Formula, Space group, Case, Method, Remark, Result, experimental value
CmVO4, I4_1/amd, -, r2SCAN+U, -, largest atom-resolved magnetic moment 6.44 Bohr magnetons; saturation magnetisation μ_0M_s 0.00 T; energetic preference for ferromagnetism over the lowest-lying alternative ordering -11 meV per magnetic atom, -
Cu3Ti3O8, C2/m, -, r2SCAN+U, the magnetic order is undecided, largest atom-resolved magnetic moment 0.70 Bohr magnetons; saturation magnetisation μ_0M_s 0.05 T; energetic preference for ferromagnetism over the lowest-lying alternative ordering -0.6 meV per magnetic atom, -
KAuS, Cmcm, -, DFT-HSE06, -, calculated lowest direct bandgap 3.25 eV; calculated E_gap with SO coupling 2.83 eV, -
copper(I) ferrite, I-42d, -, r2SCAN+U, -, average volume per atom 11.7 Å^3/atom, CuFeO2 (R-3m): volume 11.41 Å³/atom (diffraction)
MgPd2Sn, Fm-3m, -, DFT-r2SCAN, -, spin polarization of the current (negative for minority spin) 0.00 %; min. plasma freq. over all directions 7.56 eV; largest principal plasma frequency 7.56 eV; ρλ product 9.1 10⁻¹⁶ Ω m²; ρ × λ (best axis) 9.1 10⁻¹⁶ Ω m²; worst-axis ρλ product 9.1 10⁻¹⁶ Ω m², -
CuPt3O4, Cmmm, -, DFT-HSE06, -, calculated electronic band gap 0.00 eV, -
CoCr(BO3)2, R-3, temperature: 300, DFT-HSE06, without scattering by spins, "BTE-calculated κ_latt in the direction of easiest heat flow at 300 K (DFT-HSE06) 54.13 W/(m K); average lattice thermal conductivity without isotope scattering at 300 K from the Boltzmann transport equation using HSE06 52.34 W/(m K); lattice thermal conductivity along the a axis at 300 K from the Boltzmann transport equation with HSE06 54.13 W/(m K); lattice contribution to the thermal conductivity along b at 300 K (Boltzmann transport, HSE06 hybrid functional) 54.13 W/(m K); κL along c at 300 K (HSE06, phonon BTE) 46.42 W/(m K)", -
CuMg5O6, C2, -, r2SCAN+U, -, G-modulus 109 GPa; modulus of elasticity in tension 268 GPa, -
Al2N3H3, Cmc2_1, -, "r2SCAN, of the electrons alone, at long wavelengths", -, double refraction 0.034; index of refraction 1.836, -
BiRh2AsTe2, P2_1, -, r2SCAN+rVV10, -, net magnetic moment μ 0.00 μB per atom, -
Pd2BeB, Amm2, -, DFT-r2SCAN, -, ω_log (r2SCAN) 18.5 meV; intrinsic London penetration depth calculated with r²SCAN 39 nm; ξ_clean (r²SCAN) 740 nm; r2SCAN superconducting gap anisotropy on the Fermi surface 86 %; twice the first moment of the Eliashberg function α²F(ω) in r2SCAN 426 meV², -
Ga4WO6Se2, Pm, -, r2SCAN+rVV10, -, net magnetic moment μ 0.00 μB per atom, -
Be3CoS4, P3m1, -, DFT-HSE06, -, calculated lowest direct bandgap 2.41 eV, -
Sc3Al8Ge, C2/m, (100) facet, DFT-r2SCAN, -, workfunction 3.93 eV, -
AlMoF6, R-3, -, r2SCAN+U+rVV10, -, G-modulus 39 GPa; modulus of elasticity in tension 89 GPa, -
Pb6ZrO8, P2_1/c, -, DFT-r2SCAN, -, G-modulus 15 GPa; modulus of elasticity in tension 37 GPa, -